Computed values

[HSE06] Mo1 S1 Se1 in #187: calculated lowest direct band-gap energy E_dir = 1.363 eV
[HSE06@PBE] CdZn2Se3 in P3m1, P3m1 order with 33% unlike pairs: calculated lowest direct band-gap energy E_dir = 1.675 eV
[HSE03] Al4 Ga3 In1 N8 in #8, +1.5% axial strain in the [001] direction: calculated lowest direct band-gap energy E_dir = 3.056 eV
[HSE06] Mo1 Se2 Te2 W1 in #156, +1.5% axial strain in the [11-20] direction: calculated lowest direct band-gap energy E_dir = 1.532 eV
[HSE06@PBE] Hf1 Pb1 S3 in #62, -1.5% axial strain in the [010] direction: calculated lowest direct band-gap energy E_dir = 2.362 eV
[HSE06@PBE] Ba1 Ca1 O6 Zr2 in #44, under +1.5% shear between [001] and [010]: calculated lowest direct band-gap energy E_dir = 5.633 eV
[SCAN] rock-salt caesium chloride in #225: calculated lowest direct band-gap energy E_dir = 5.491 eV; vs measured: CsCl (Pm-3m): band gap = 8.3 eV
[PBE] Al1 In1 N4 Y2 in #160: calculated lowest direct band-gap energy E_dir = 1.348 eV
[HSE06@PBE] O6 S1 Sr3 in #63, under 2 GPa pressure: calculated lowest direct band-gap energy E_dir = 3.494 eV
[LDA] Ag2 Ge1 Mg1 Te4 in #82, (001) in-plane biaxial strain of -2.4%, no out-of-plane cell relaxation: calculated lowest direct band-gap energy E_dir = 0.303 eV
[GW (G₀W₀@PBEsol)] lonsdaleite (carbon), under 4 GPa pressure: calculated lowest direct band-gap energy E_dir = 6.658 eV; vs measured: C (diamond, Fd-3m) at ambient pressure: smallest direct gap = 7.4 eV (300 K)
[PBEsol] In2 N3 Y1 in #15, (001) in-plane biaxial strain of -4.5%, no out-of-plane cell relaxation: calculated lowest direct band-gap energy E_dir = 1.633 eV
[HSE06@PBE] ordered In1.5Ga0.5O3 in #146, biaxial ε∥ = -3%, (0001) plane: calculated lowest direct band-gap energy E_dir = 2.837 eV
[WC] MgZnAl4O8 in F-43m, +2.25% biaxial strain in the (001) plane: calculated lowest direct band-gap energy E_dir = 4.107 eV
[PBEsol] NaNbO3 in R3c: calculated lowest direct band-gap energy E_dir = 2.663 eV; vs measured: NaNbO3 (Pbcm): smallest direct gap = 4.45 eV (295 K, spectroscopic ellipsometry)
[HSE06] LaCl3 (lanthanum(III) chloride) in #225: calculated lowest direct band-gap energy E_dir = 4.214 eV; vs measured: LaCl3 (P63/m): band gap = 7.0 eV
[LAK] ordered Hf0.75Ti0.25O2 in #10, under 3 GPa pressure: calculated lowest direct band-gap energy E_dir = 2.818 eV
[PBE+D3(BJ)] Al2 Ga2 In1 Sb5 in #44, under 2 GPa pressure: calculated lowest direct band-gap energy E_dir = 0.500 eV
[HSE06@PBE] Li1 Na5 S6 in #38, biaxial ε∥ = -1.5%, (001) plane: calculated lowest direct band-gap energy E_dir = 2.746 eV
[PBEsol0] KNbO3 in Amm2, started as Amm2: calculated lowest direct band-gap energy E_dir = 5.054 eV
[PBE+D3] ordered Ga0.25Al0.75N in #215, (001) in-plane biaxial strain of -3%, no out-of-plane cell relaxation: calculated lowest direct band-gap energy E_dir = 3.377 eV; vs measured: Ga0.25Al0.75N (alloy, P63mc): band gap = 5.2 eV (film, doped, 295 K, photoluminescence)
[rev-vdW-DF2] Al2 Ge4 O11 in #2, -0.5% axial strain in the [010] direction: calculated lowest direct band-gap energy E_dir = 2.059 eV
[HSE06@PBE] Ga2 In1 N3 in #119, biaxial ε∥ = -1%, (001) plane: calculated lowest direct band-gap energy E_dir = 1.814 eV
[HSE06@PBE] Mo1 S1 Te1 in #160: calculated lowest direct band-gap energy E_dir = 2.038 eV
[LDA] S1 Se3 Sn1 Zr1 in #156: calculated lowest direct band-gap energy E_dir = 0.841 eV
[HSE06+D3(BJ)] ordered Hf0.5Ti0.5O2 in #115: calculated lowest direct band-gap energy E_dir = 4.008 eV
[HSE06] zinc-blende carborundum: calculated lowest direct band-gap energy E_dir = 5.755 eV; vs measured: smallest direct gap = 6.0 eV (3C, 298 K)
[HSE06@PBE] ordered W0.75Mo0.25O3 in #8, -1.2% axial strain in the [100] direction: calculated lowest direct band-gap energy E_dir = 2.694 eV
[GFN1-xTB (tight binding)] ordered Ge0.5Si2.5N4 in #6, biaxial ε∥ = +0.5%, (010) plane: calculated lowest direct band-gap energy E_dir = 3.973 eV
[PBE+D3(BJ)] beta-bismuth(I) iodide in #12: calculated lowest direct band-gap energy E_dir = 0.600 eV; vs measured: band gap = 0.09 eV (ARPES)
[r²SCAN+rVV10] RuO4 (ruthenium(VIII) oxide) in #15, under 2 GPa pressure: calculated lowest direct band-gap energy E_dir = 2.564 eV
[r2SCAN] perovskite-type rubidium niobate in #38: calculated lowest direct band-gap energy E_dir = 3.425 eV